Calculated properties

* CuZnO2 (copper zinc oxide) (I41/amd): r²SCAN volume 10 Å³ per atom
* Rh2CoSb (I4/mmm): HSE06 volume 15 Å³ per atom
* CoIn3 (P42/mnm), -1.6% biaxial strain in the (100) plane: PET-MAD-S 1.6 (machine-learned potential) volume 20 Å³ per atom [lab value: unstrained CoIn3 (P42/mnm): volume 20.68 Å³/atom (diffraction)]
* Pt4NiAl2Ge3 (platinum nickel aluminum germanide) (Amm2): PBEsol volume 15 Å³ per atom
* C6H12O6Re2S2 (P-1), at 4 GPa: LDA volume 9 Å³ per atom [lab value: C6H12O6Re2S2 (P-1) at ambient pressure: volume 11.32 Å³/atom (173 K, diffraction)]
* SrIn (R-3m), started as CuPt type: r2SCAN+D3(BJ)-ATM volume 36 Å³ per atom
* TiSiGe (Amm2): HISS volume 15 Å³ per atom
* NaAu3ZrTe4 (P-42m), -1.2% biaxial strain in the (100) plane: HSE06 volume 30 Å³ per atom